Computed values

GeTiO4 (P-4m2, no. 115) by DFT-PBE => cell volume per atom 10.2 Å^3/atom
Pb2BiNbO6 (P4/mmm) by MS2 => near-Fermi-level density of states (DOS, window half-width ≈ 0.2 eV) 0.194 states/eV per atom
ZrSnTe (P4/nmm) by MACE-MPA-0 (machine-learned potential) => cell volume per atom 24.4 Å^3/atom
alarsite (aluminum arsenate), -1.6% uniaxial strain along [0001] by DFT-PBE => cell volume per atom 14.5 Å^3/atom [experimental value: unstrained AlAsO4 (P3121): volume = 13.68 Å³/atom (diffraction)]
CaPbPt3O8 (R3m, no. 160) by DFT (LDA) => cell volume per atom 13.5 Å^3/atom
CaTi2Ga2 (P4/nmm, no. 129), on the lattice of CaTi2Pb2 by DFT-PBEsol (remark: doubtful) => magnetic moment 0.30 Bohr magnetons per atom
TlInSSe (R3m, no. 160) by DFT-PBEsol => lowest zone-centre optic mode frequency (negative when imaginary) 45.16 cm^-1
MgZrO3 (P4mm) by DFT (LDA) (remark: doubtful: it relaxed to a cell whose proportions differ from the given one's by over 8%) => orientationally averaged effective hole mass (harmonic average) 1.940 mₑ
2H-copper gallium oxide by DFT-PBE => calculated band-gap energy 0.79 eV [experimental value: CuGaO2 (phase not stated): optical gap = 3.6 eV (direct absorption edge, at F and L points)]
YRh2Si2 (I4/mmm, no. 139), at 6 GPa by DFT-r2SCAN => lattice parameter a 4.000 Å, cell parameter along the c axis 9.827 Å, mass density 7.411 g/cm³, mean nearest-neighbor separation 2.507 Å, minimum distance from Si to its nearest neighbors 2.366 Å, largest Si–ligand distance in the first coordination shell 2.385 Å [experimental value: YRh2Si2 (I4/mmm) at ambient pressure: a = 4.018, c = 9.897 Å (powder, X-ray diffraction)]
Fe2IrNi5 (I4/mmm, no. 139), at 16 GPa by DFT-PBE => spin polarisation in the vicinity of the Fermi level -33.44 %, largest single-site spin moment (m_max) 2.823 μB
HfMoO5 (Pm, no. 6), -0.75% biaxial strain in the (001) plane by PW91 => orientationally averaged effective hole mass (harmonic average) 1.929 mₑ